Calculated properties

chalcopyrite LiGaTe2, at the r2SCAN+rVV10 geometry
functional: G₀W₀@r2SCAN
computed energy gap: 3.0 eV
experiment: band gap 2.31 eV (chalcopyrite)

orthorhombic LaGaO3, single point on the r2SCAN geometry
functional: HSE06 hybrid DFT
computed energy gap: 5.4 eV
experiment: band gap 4.4 eV (orthorhombic perovskite)

Tl6SI4 in P4/mnc, on the r2SCAN+rVV10 structure
functional: HISS
computed energy gap: 2.1 eV
experiment: band gap 2.1 eV

calcite-type VBO3
functional: revTPSS
computed energy gap: 0.2 eV

Ag8GeS6 in Pna21, #33, single point on the r2SCAN geometry
functional: an optimally tuned hybrid with spin-orbit coupling
computed energy gap: 1.7 eV
experiment: band gap 1.4 eV (single crystal)

CdSiO3 in P21/c, #14
functional: BEEF-vdW
computed energy gap: 2.7 eV
experiment: band gap 5.1 eV (powder, 10 K, synchrotron UV-VUV luminescence excitation edge)

SrTa2O6 in Pnma
functional: DFT (PBEsol)
computed energy gap: 3.3 eV
experiment: band gap 4.4 eV (powder, diffuse-reflection absorption spectroscopy)

Sr2SnS3F2 in Pnma, #62
functional: r2SCAN meta-GGA
computed energy gap: 2.5 eV
experiment: Sr2SnS3F2 (orthorhombic): band gap 3.06 eV

Li2WO3(TeO3) in P21/c, #14, single point on the r2SCAN geometry
functional: G₀W₀@r2SCAN, plus r2SCAN's shift by spin-orbit coupling
computed energy gap: 5.7 eV

Na3WO4Cl in P4/nmm, #129, single point on the r2SCAN geometry
functional: HSE06 hybrid DFT
computed energy gap: 6.3 eV

spinel CdIn2O4 in Fd-3m, #227, single point on the r2SCAN geometry
functional: QSGW with the vertex
computed energy gap: 3.8 eV

HgIn2Te4 in I-42m, on the r2SCAN+rVV10 structure
functional: evGW0
computed energy gap: 1.4 eV
experiment: band gap 0.9 eV (defect stannite, single crystal, 300 K, direct, E perpendicular to c, electroreflectance)

marcasite-type RuAs2
functional: r2SCAN meta-GGA
computed energy gap: 0.6 eV
experiment: band gap 0.69 eV (powder, temperature-dependent resistivity)

yellow-phase CsSnI3
functional: vdW-DF2
computed energy gap: 2.0 eV

pyrite FeS2 in Pa-3
functional: rVV10
computed energy gap: 0.5 eV

LiSrBO3 in P21/c, #14, single point on the r2SCAN geometry
functional: DD-r2SCANH with spin-orbit coupling
computed energy gap: 8.3 eV
experiment: LiSrBO3 (P21/c): optical gap 5.81 eV (powder, sol-gel phosphor host, Gd-doped samples studied, diffuse reflectance)

CaZn2N2 in P-3m1, on the r2SCAN structure
functional: HSE06 hybrid DFT
computed energy gap: 1.9 eV
experiment: band gap 1.98 eV (trigonal, isostructural to CaMg2N2, ceramic, 10 K, photoluminescence)

pyrite-type RuO2
functional: rev-vdW-DF2
computed energy gap: 0.0 eV
experiment: RuO2 (rutile, P42/mnm): band gap 0 eV (metallic, no gap)

CsTmCdTe3 in Cmcm, #63
functional: r2SCAN0
remark: 4f levels left out
computed energy gap: 3.2 eV
experiment: band gap 2.01 eV (orthorhombic)

red bronze KMo3O9 in C2/m
functional: BLYP
remark: it relaxed far from the starting structure
computed energy gap: 0.7 eV

antifluorite Mg2Ge in Fm-3m, on the r2SCAN structure
functional: G₀W₀@r2SCAN
computed energy gap: 0.8 eV
experiment: band gap 0.55 eV (cubic)

Na3VB6O13 in P212121, #19, single point on the r2SCAN geometry
functional: an optimally tuned hybrid
computed energy gap: 6.6 eV

MnGeP2 in I-42d, #122, single point on the r2SCAN geometry
functional: B3LYP
computed energy gap: 2.2 eV

orthorhombic LaInO3 in Pnma
functional: PBE0
computed energy gap: 5.1 eV